Calculated properties

We ran DFT (PBE) on TiO2 (P42/nmc) (remark: without LO-TO splitting) and found that its top zone-centre optical mode is 633 cm-1. Measurements on TiO2 (rutile, P42/mnm) find a highest zone-centre phonon of 826 cm⁻¹ (single crystal, B2g mode).

We ran rigid-ion Morse (force field) on SrZn₃O₄ (R-3m) (remark: without LO-TO splitting) and found that its top zone-centre optical mode is 663 cm-1.

When zinc-blende CdTe (F-43m) (+3% biaxial strain in the (111) plane) is calculated with bond-order (force field) (remark: without LO-TO splitting), the top zone-centre optical mode is 177 cm-1. As measured, unstrained CdTe (F-43m) has a highest zone-centre phonon of 141 cm⁻¹ (Raman scattering).

When Cd₂SbBr (P3m1) is calculated with SevenNet-0 (machine-learned potential) (remark: without LO-TO splitting), the top zone-centre optical mode is 177 cm-1.

When an isolated sheet of ordered In₀.₅Ga₀.₅S (+0.5% biaxial strain in its plane) is calculated with MACE-MPA-0 (machine-learned potential) (remark: without LO-TO splitting), the top zone-centre optical mode is 297 cm-1.

We ran DFT (PBEsol) on BaPtCd (P-6m2) (remark: without LO-TO splitting) and found that its top zone-centre optical mode is 155 cm-1.

When TiTaNb₅Ru₇ (Amm2) is calculated with DFT (PBE) (remark: without LO-TO splitting), the top zone-centre optical mode is 264 cm-1.

When PbZrO₃ (Amm2) (-3% biaxial strain in the (100) plane) is calculated with PET-MAD-S 1.6 (machine-learned potential) (remark: without LO-TO splitting), the top zone-centre optical mode is 638 cm-1.

We ran PET-MAD-S 1.6 (machine-learned potential) on GeCSi10 (Cm) (remark: without LO-TO splitting) and found that its top zone-centre optical mode is 670 cm-1.

We ran DFT-LDA on ordered Sn₀.₅Ge₀.₅O (P4/nmm) (+4.5% biaxial strain in the (001) plane, other dimensions held) (remark: without LO-TO splitting) and found that its top zone-centre optical mode is 505 cm-1.

When YNbO4 (I-4m2) is calculated with DFT (PBEsol) (remark: without LO-TO splitting), the top zone-centre optical mode is 688 cm-1. In experiments on YNbO4 (M fergusonite (monoclinic), C2/c), the highest zone-centre phonon is 815 cm⁻¹ (powder, Raman-active modes only, Raman spectroscopy).

We ran DFT (PBEsol) on HfSe (P-6m2) (remark: without LO-TO splitting) and found that its top zone-centre optical mode is 220 cm-1.

When ordered Sn₀.₅Si₀.₅C (P-4m2) (+3% biaxial strain in the (110) plane) is calculated with DFT (PBE) (remark: without LO-TO splitting), the top zone-centre optical mode is 651 cm-1.

We ran PBE+D3(BJ) on 1T-HfS₂ (P-3m1) (+3% biaxial strain in the (0001) plane, other dimensions held) (remark: without LO-TO splitting) and found that its top zone-centre optical mode is 315 cm-1. Experiment gives unstrained HfS2 (1T, P-3m1) a highest zone-centre phonon of 340.2 cm⁻¹ (300 K, Raman scattering).

When La₂NAs (P3m1) is calculated with PET-OMat-S (machine-learned potential) (remark: without LO-TO splitting), the top zone-centre optical mode is 409 cm-1.

When Cd3Be3SSe5 (P3m1) is calculated with DFT (PBEsol) (remark: without LO-TO splitting), the top zone-centre optical mode is 594 cm-1.